TiIn (P4/mmm), on the lattice of MnIn
functional: TM
mean density of states in a window of roughly ±0.2 eV centred on E_F: 0.686 states/eV per atom
average Fermi velocity: 4.011 10⁵ m/s

Tl2SbBi (I-42d)
functional: HSE06
mean density of states in a window of roughly ±0.2 eV centred on E_F: 0.101 states/eV per atom

In2GeTe4 (C2/m)
functional: TASK
mean density of states in a window of roughly ±0.2 eV centred on E_F: 0.112 states/eV per atom

Co2FeAl (Fm-3m), -1% biaxial strain in the (001) plane
functional: LDA (VWN)
mean density of states in a window of roughly ±0.2 eV centred on E_F: 0.363 states/eV per atom
average Fermi velocity: 4.891 10⁵ m/s
spin polarization ratio near the Fermi energy: 23.84 %
highest spin magnetic moment among all atomic sites: 2.648 μB
lab value: CoFe0.5Al0.5 (Pm-3m): ordered moment 2.68 μB (film, 10 nm, for Fe, 300 K, XMCD sum rules)

MgYAuGa (F-43m), +2% uniaxial strain along [110]
functional: HSE06
remark: doubtful
mean density of states in a window of roughly ±0.2 eV centred on E_F: 0.304 states/eV per atom
average Fermi velocity: 8.814 10⁵ m/s

CaCu4Tl (F-43m)
functional: PBEsol+D3(BJ)
mean density of states in a window of roughly ±0.2 eV centred on E_F: 0.461 states/eV per atom

HfSnS2Se2 (Cm)
functional: LDA
mean density of states in a window of roughly ±0.2 eV centred on E_F: 0.222 states/eV per atom

RhPtNiAl3 (P3m1), -3% biaxial strain in the (0001) plane
functional: BEEF-vdW
mean density of states in a window of roughly ±0.2 eV centred on E_F: 0.515 states/eV per atom
strain energy per atom: 27.33 meV atom⁻¹
⟨σ_∥⟩ (tension positive): -10.75 GPa

VPt3 (Pm-3m), -3% uniaxial strain along [001]
functional: WC
mean density of states in a window of roughly ±0.2 eV centred on E_F: 1.091 states/eV per atom
average Fermi velocity: 2.475 10⁵ m/s
spin polarization ratio near the Fermi energy: 73.67 %
highest spin magnetic moment among all atomic sites: 1.407 μB
lab value: unstrained VPt3 (phase not stated): ordered moment 1 μB (for V, 1.7 K, atomically ordered)

Zr5Si (R32), on the lattice of Ti5Si
functional: r2SCAN+D3(BJ)-ATM
mean density of states in a window of roughly ±0.2 eV centred on E_F: 0.765 states/eV per atom

hexagonal MoP
functional: MS2
mean density of states in a window of roughly ±0.2 eV centred on E_F: 0.396 states/eV per atom
average Fermi velocity: 6.094 10⁵ m/s

LaCr2Si2C (P4/mmm), -0.5% uniaxial strain along [001]
functional: r2SCAN
mean density of states in a window of roughly ±0.2 eV centred on E_F: 0.560 states/eV per atom
strain energy per atom: 0.284 meV atom⁻¹
uniaxial stress (tension positive): -1.313 GPa

TiPt5P (P4/mmm)
functional: r2SCAN
mean density of states in a window of roughly ±0.2 eV centred on E_F: 0.558 states/eV per atom

Zr2N (P42/mnm)
functional: WC
mean density of states in a window of roughly ±0.2 eV centred on E_F: 0.510 states/eV per atom

Nb5Mo3 (P4/mmm), -2% biaxial strain in the (100) plane
functional: WC
mean density of states in a window of roughly ±0.2 eV centred on E_F: 0.745 states/eV per atom

TiHfTaSe6 (P3m1)
functional: LDA (VWN)
mean density of states in a window of roughly ±0.2 eV centred on E_F: 0.386 states/eV per atom

TiCoAl (I4mm), -1% uniaxial strain along [001]
functional: MS1
mean density of states in a window of roughly ±0.2 eV centred on E_F: 0.954 states/eV per atom
average Fermi velocity: 2.093 10⁵ m/s
strain energy per atom: 0.391 meV atom⁻¹
uniaxial stress (tension positive): -0.898 GPa

Mn2CdSi (P4/mmm)
functional: PBEsol
mean density of states in a window of roughly ±0.2 eV centred on E_F: 0.579 states/eV per atom
average Fermi velocity: 3.650 10⁵ m/s
spin polarization ratio near the Fermi energy: -40.53 %
highest spin magnetic moment among all atomic sites: 2.247 μB

Na2MoBr6 (R-3), -4.5% uniaxial strain along [11-20], other dimensions held
functional: LDA
mean density of states in a window of roughly ±0.2 eV centred on E_F: 0.591 states/eV per atom
spin polarization ratio near the Fermi energy: 100 %
highest spin magnetic moment among all atomic sites: 1.662 μB

Ge2SiC (Pmm2), -1.5% biaxial strain in the (001) plane
functional: r2SCAN
mean density of states in a window of roughly ±0.2 eV centred on E_F: 0.212 states/eV per atom
average Fermi velocity: 9.674 10⁵ m/s
isotropically averaged Drude plasma energy: 6.028 eV
ρ_0λ averaged over transport directions: 14.35 10⁻¹⁶ Ω m²

ZrTa3Al2C2 (P3m1)
functional: vdW-DF2
mean density of states in a window of roughly ±0.2 eV centred on E_F: 0.387 states/eV per atom

TiCu2Al3 (Pm)
functional: r2SCAN
mean density of states in a window of roughly ±0.2 eV centred on E_F: 0.356 states/eV per atom
isotropically averaged Drude plasma energy: 4.915 eV
ρ_0λ averaged over transport directions: 13.40 10⁻¹⁶ Ω m²

BaLaCa2Pt (P4/mmm), on the lattice of BaSrCa2Pt
functional: r2SCAN
mean density of states in a window of roughly ±0.2 eV centred on E_F: 0.752 states/eV per atom
isotropically averaged Drude plasma energy: 2.642 eV
Drude plasma frequency for light polarized in the basal plane: 2.466 eV
c-axis Drude plasma frequency: 2.962 eV
ρ_0λ averaged over transport directions: 28.96 10⁻¹⁶ Ω m²
in-plane ρ_0 × λ (⊥ c): 33.03 10⁻¹⁶ Ω m²

BaSrIr2Ge6 (Amm2)
functional: r2SCAN+SOC
mean density of states in a window of roughly ±0.2 eV centred on E_F: 0.358 states/eV per atom

TiTaC (R3m)
functional: HSE06
mean density of states in a window of roughly ±0.2 eV centred on E_F: 0.495 states/eV per atom
average Fermi velocity: 4.958 10⁵ m/s

ZrNiCu4 (F-43m)
functional: AM05
mean density of states in a window of roughly ±0.2 eV centred on E_F: 0.418 states/eV per atom

NbSi2 (Cmcm), +2.4% biaxial strain in the (001) plane, other dimensions held
functional: rVV10
mean density of states in a window of roughly ±0.2 eV centred on E_F: 0.460 states/eV per atom
strain energy per atom: 16.90 meV atom⁻¹
⟨σ_∥⟩ (tension positive): 6.908 GPa

InGa2N2As (P3m1), at 15 GPa
functional: OFR2
mean density of states in a window of roughly ±0.2 eV centred on E_F: 0.076 states/eV per atom

Ti2Pt2NiCuAl2 (P-4m2)
functional: HSE06
mean density of states in a window of roughly ±0.2 eV centred on E_F: 0.393 states/eV per atom

3R-Ta2CS2
functional: r2SCAN+D3(BJ)
mean density of states in a window of roughly ±0.2 eV centred on E_F: 0.263 states/eV per atom

Zr5Co (P4/mmm), +3% shear strain between [100] and [001]
functional: WC
mean density of states in a window of roughly ±0.2 eV centred on E_F: 1.095 states/eV per atom
strain energy per atom: 2.742 meV atom⁻¹
shear component of the stress tensor: 1.437 GPa

ZrPdGe2 (P4/nmm)
functional: LDA
remark: doubtful
mean density of states in a window of roughly ±0.2 eV centred on E_F: 0.523 states/eV per atom